When Sn5Ge4Si3 in Cm is calculated with DFT-PBEsol, the N(E) within ~0.4 eV of EF is 0.188 states/eV per atom, the G_Hill is 29.61 GPa, the Young's modulus (Voigt–Reuss–Hill average) is 75.63 GPa, the polycrystalline Poisson's ratio ν (Hill average) is 0.277, the Vickers hardness (empirical model) is 4.471 GPa and the aggregate compressional wave velocity VP is 4.371 km s⁻¹.
When zinc-blende ZnSe in F-43m is calculated with DFT-r2SCAN, the theoretical bandgap energy is 1.87 eV. In the lab, it shows a band gap of 2.7 eV (zincblende, 298 K).
We ran DFT-PBEsol on orthorhombic Al2In3P2As3 in Imm2 (applied [100]–[001] shear of +3%) and found that its strain energy per atom is 3.017 meV atom⁻¹ and its τ is 1.299 GPa.
We ran HSEsol on tetragonal RuNiCaGe2 in I-4m2 and found that its atomic volume is 16.6 Å^3/atom.
We ran PBE0 on monoclinic Sc2AsPSe8 in C2 (remark: doubtful) and found that its theoretical bandgap energy is 1.52 eV.
When tetragonal Fe8Mo in I4/mmm (in the unit cell of MoCr8) is calculated with DFT-PBEsol (remark: doubtful), the N(E) within ~0.2 eV of EF is 0.711 states/eV per atom, the spin polarization near EF is 15.46 % and the maximum site-projected spin moment is 2.284 μ_B.
When rhombohedral CuNiIrBa in R3m (biaxially strained by +0.8% in the (0001) plane) is calculated with mBEEF (remark: doubtful), the mean magnitude of the group velocity on the Fermi surface is 2.579 10⁵ m/s.
We ran DFT-PBEsol on monoclinic Al2GaAs2Sb in Pm and found that its effective mass of electrons is 0.20 m_e.
We ran mBJ on orthorhombic BiN2F5 in Immm (applied [010]–[100] shear of +1.2%) and found that its theoretical bandgap energy is 4.27 eV.
We ran AM05 on rhombohedral AuPtLa2 in R-3m and found that its ΔHf is -0.85 eV per atom.
When CaIn2Si2 in P-3m1 is calculated with DFT-r2SCAN, the ΔHf is -0.21 eV per atom.
We ran DD-RSH-CAM on Ca3GaAsO3 in P63/mmc and found that its theoretical smallest direct gap is 1.886 eV.
We ran r2SCAN+SOC on orthorhombic MgSr2Sb2 in Cmc21 (-2.4% axial strain along [001] at fixed cross-section) and found that its strain energy per atom is 2.420 meV atom⁻¹ and its stress along the uniaxial loading direction (positive for tension) is -0.938 GPa.
When tetragonal Al4PdSi in P4/mmm is calculated with SCAN+rVV10, the atomic volume is 17.1 Å^3/atom.
We ran r2SCAN0 on tetragonal HfRb2IBr5 in I4mm (applied [110]–[001] shear of +1.5%) and found that its theoretical bandgap energy is 4.73 eV.
We ran HSEsol on W2GaP in P4mm and found that its lowest q = 0 optical phonon frequency ν_opt (minus sign if imaginary) is 136.1 cm^-1.
We ran optB88-vdW on tetragonal Co8Pd in I4/mmm and found that its N(E) within ~0.2 eV of EF is 1.132 states/eV per atom, its spin polarization near EF is -74.36 % and its maximum site-projected spin moment is 1.676 μ_B.
When orthorhombic AgLaBaS3 in Cmcm is calculated with PBEsol+D3(BJ), the ΔHf is -1.83 eV per atom.
We ran vdW-DF-C09 on Mg6NbV2Pb3 in C2/m (on the lattice of Mg6Ti2NbPb3) and found that its N(E) within ~0.4 eV of EF is 0.704 states/eV per atom, its spin polarization near EF is 32.19 % and its maximum site-projected spin moment is 2.489 μ_B.
We ran DFT-PBEsol on rhombohedral Zn2Mg3O5 in R-3m and found that its ΔHf is -2.21 eV per atom.
We ran r2SCAN+D3(BJ) on cubic HfK2TeO6 in Fm-3m ([001] axis strained uniaxially by -1.2%) and found that its theoretical smallest direct gap is 3.429 eV.
We ran PBEsol+DMFT on monoclinic GaV in P21/m and found that its largest long-lived d-shell local moment in the paramagnetic state is 0.248 μ_B, its highest instantaneous on-site magnetic moment of the d electrons is 1.876 μ_B and its mass enhancement factor is 1.306.
We ran PET-OMat-S (machine-learned potential) on monoclinic Ga2B2N3As in Cm and found that its atomic volume is 10.8 Å^3/atom.
When triclinic Hg5CdS2Se4 in P1 is calculated with HISS+SOC, the theoretical smallest direct gap is 0.535 eV.
When tetragonal PdTa in P4/nmm ((001) in-plane biaxial strain of +3%, no out-of-plane cell relaxation) is calculated with HISS, the lowest q = 0 optical phonon frequency ν_opt (minus sign if imaginary) is 129.4 cm^-1.
When monoclinic indium niobate in C2/m is calculated with DFT-r2SCAN, the atomic volume is 14.3 Å^3/atom. Experiment gives InNbO4 (P2/c) a volume of 11.96 Å³/atom (diffraction).
We ran optB88-vdW on BaAu2 in P6/mmm (remark: doubtful) and found that its mean magnitude of the group velocity on the Fermi surface is 6.442 10⁵ m/s.
We ran DFT-r2SCAN on rhombohedral Pd3Mg2As in R-3m (remark: without LO-TO splitting) and found that its ω_max(Γ) is 303 cm^-1.
When orthorhombic Ni5Mn in Cmmm is calculated with DFT (LDA), the net spin moment is 0.90 μB per atom.
When orthorhombic OsOI2 in Immm is calculated with r2SCAN+D3(BJ), the lowest q = 0 optical phonon frequency ν_opt (minus sign if imaginary) is 62.94 cm^-1.
We ran HSE12s on trigonal HfCu2P2 in P-3m1 (under 2 GPa) and found that its atomic volume is 15.3 Å^3/atom.
We ran DFT-HSE06 on Sc3Se2S2 in C2/m and found that its atomic volume is 21.1 Å^3/atom.